YTiGe (P4/nmm) / DFT (LDA) (remark: doubtful: the average over energy may be far from the value at the Fermi level itself, and can even change the other way) / electronic density of states near the Fermi level (within about 0.2 eV): 1.076 states/eV per atom
YAg2 (I4/mmm), cell parameters taken from ScAg2 / DFT-PBEsol / electronic density of states near the Fermi level (within about 0.2 eV): 0.376 states/eV per atom / ⟨v_F⟩: 6.089 10⁵ m/s
Hf2WCN2 (P3m1), cell parameters taken from Nb2WCN2 / DFT-r2SCAN / electronic density of states near the Fermi level (within about 0.2 eV): 0.449 states/eV per atom / direction-averaged Drude plasma frequency: 4.022 eV / Drude plasma frequency for light polarized in the basal plane: 4.741 eV / ħω_p,c: 1.894 eV / ρ_0λ averaged over transport directions: 12.01 10⁻¹⁶ Ω m² / resistivity–mean free path product in the basal plane: 8.769 10⁻¹⁶ Ω m²
fcc Ag, [001], [110] shear strain component = +4.5% / DFT-PBEsol / electronic density of states near the Fermi level (within about 0.2 eV): 0.261 states/eV per atom / ⟨v_F⟩: 14.13 10⁵ m/s / direction-averaged Drude plasma frequency: 9.191 eV / ρ_0λ averaged over transport directions: 8.376 10⁻¹⁶ Ω m² / shear stress σ_s: 1.856 GPa [lab value: unstrained Ag (Fm-3m): plasma energy = 9 eV]
δ′-NbN (P63/mmc), +2% biaxial strain in the (0001) plane / DFT-r2SCAN / electronic density of states near the Fermi level (within about 0.2 eV): 0.195 states/eV per atom / ⟨v_F⟩: 4.703 10⁵ m/s / direction-averaged Drude plasma frequency: 3.298 eV / Drude plasma frequency for light polarized in the basal plane: 3.074 eV / ħω_p,c: 3.705 eV / ρ_0λ averaged over transport directions: 22.57 10⁻¹⁶ Ω m² [lab value: NbN (Fm-3m): plasma energy = 8.89 eV (film, Drude-Lorentz fit to a published dielectric function), plasma energy = 7.17 eV (film, 295 K, Drude-Lorentz fit to published optical spectra), plasma energy = 9.15 eV (film, Drude-Lorentz fit to a published dielectric function)]
Zr2Ag (I4/mmm) / DFT-PBEsol / electronic density of states near the Fermi level (within about 0.2 eV): 0.626 states/eV per atom / ⟨v_F⟩: 4.164 10⁵ m/s / direction-averaged Drude plasma frequency: 4.149 eV / Drude plasma frequency for light polarized in the basal plane: 3.970 eV / ħω_p,c: 4.486 eV / ρ_0λ averaged over transport directions: 14.12 10⁻¹⁶ Ω m²
hexagonal close-packed La, (10-10) biaxial strain, ε = -0.75% / revTPSS / electronic density of states near the Fermi level (within about 0.2 eV): 1.831 states/eV per atom
Ti2AlC MAX phase (P63/mmc), +2% biaxial strain in the (0001) plane / DFT-PBE / electronic density of states near the Fermi level (within about 0.2 eV): 0.331 states/eV per atom
MoP (P-6m2), -1.5% uniaxial strain along [11-20] / DFT-PBEsol / electronic density of states near the Fermi level (within about 0.2 eV): 0.373 states/eV per atom / ⟨v_F⟩: 6.444 10⁵ m/s / direction-averaged Drude plasma frequency: 5.617 eV / ρ_0λ averaged over transport directions: 10.99 10⁻¹⁶ Ω m² / strain energy per atom: 2.900 meV/atom / uniaxial stress (tension positive): -4.536 GPa
PdAuSiSb (P3m1) / DFT-r2SCAN / electronic density of states near the Fermi level (within about 0.2 eV): 0.383 states/eV per atom / ⟨v_F⟩: 8.625 10⁵ m/s
TiRu (Pm-3m), cell parameters taken from ZrRu / DFT-PBEsol / electronic density of states near the Fermi level (within about 0.2 eV): 0.285 states/eV per atom / ⟨v_F⟩: 5.211 10⁵ m/s / direction-averaged Drude plasma frequency: 3.829 eV / ρ_0λ averaged over transport directions: 20.44 10⁻¹⁶ Ω m²
TaAg3 (Pm-3m) / TPSS / electronic density of states near the Fermi level (within about 0.2 eV): 1.768 states/eV per atom / ⟨v_F⟩: 2.213 10⁵ m/s
ScCuSn (F-43m) / DFT-PBEsol / electronic density of states near the Fermi level (within about 0.2 eV): 0.171 states/eV per atom / ⟨v_F⟩: 3.941 10⁵ m/s / isotropic shear modulus μ (Hill approximation): 58.07 GPa / Hill Young's modulus E_H: 144.7 GPa / C11: 169.8 GPa / C12: 57.52 GPa
LaRh2Si2 (I4/mmm) / DFT-PBEsol / electronic density of states near the Fermi level (within about 0.2 eV): 0.522 states/eV per atom / isotropic shear modulus μ (Hill approximation): 86.08 GPa / Hill Young's modulus E_H: 215.2 GPa / C11: 246.6 GPa / C12: 123.8 GPa / C13: 95.63 GPa
MoCoCu2 (P4mm) / DFT (LDA) / electronic density of states near the Fermi level (within about 0.2 eV): 0.730 states/eV per atom / ⟨v_F⟩: 3.182 10⁵ m/s
In (I4/mmm) / DFT-r2SCAN / electronic density of states near the Fermi level (within about 0.2 eV): 0.424 states/eV per atom / ⟨v_F⟩: 15.78 10⁵ m/s / direction-averaged Drude plasma frequency: 10.87 eV / Drude plasma frequency for light polarized in the basal plane: 11.09 eV / ħω_p,c: 10.42 eV / ρ_0λ averaged over transport directions: 7.049 10⁻¹⁶ Ω m² [lab value: plasma energy = 10.9 eV (unrestricted Drude plus two-Lorentz fit)]
ScAg2Mg (Fm-3m) / LDA (VWN)+SOC / electronic density of states near the Fermi level (within about 0.2 eV): 0.685 states/eV per atom / ⟨v_F⟩: 4.938 10⁵ m/s
BiScAl2N4 (R-3m) / DFT-PBE (remark: doubtful) / electronic density of states near the Fermi level (within about 0.2 eV): 0.038 states/eV per atom
W2PdB2 (Immm) / DFT-PBE / electronic density of states near the Fermi level (within about 0.2 eV): 0.311 states/eV per atom
fluorite-type PtSn2 (Fm-3m) / PW91 / electronic density of states near the Fermi level (within about 0.2 eV): 0.366 states/eV per atom / ⟨v_F⟩: 8.851 10⁵ m/s
CuRhAl2 (P4/mmm) / DFT-PBEsol / electronic density of states near the Fermi level (within about 0.2 eV): 0.366 states/eV per atom / ⟨v_F⟩: 6.877 10⁵ m/s / isotropic shear modulus μ (Hill approximation): 60.80 GPa / Hill Young's modulus E_H: 163.2 GPa / C11: 287.6 GPa / C12: 73.59 GPa
HfC (Fm-3m), on the lattice of NbC / DFT-PBE / electronic density of states near the Fermi level (within about 0.2 eV): 0.138 states/eV per atom / direction-averaged Drude plasma frequency: 3.525 eV / ρ_0λ averaged over transport directions: 28.32 10⁻¹⁶ Ω m²
D022 TaAl3, at p = 3 GPa / DFT-PBE / electronic density of states near the Fermi level (within about 0.2 eV): 0.157 states/eV per atom / ⟨v_F⟩: 3.514 10⁵ m/s
rock-salt YS / DFT-PBEsol / electronic density of states near the Fermi level (within about 0.2 eV): 0.437 states/eV per atom / ⟨v_F⟩: 9.025 10⁵ m/s / isotropic shear modulus μ (Hill approximation): 49.69 GPa / Hill Young's modulus E_H: 128.6 GPa / C11: 263.6 GPa / C12: 24.50 GPa [lab value: shear modulus = 48.9 GPa (from the elastic constants, on a single crystal), Young's modulus = 125.5 GPa (single crystal, isotropic average of ultrasonic single-crystal elastic constants), C11 = 250 GPa, C12 = 20 GPa]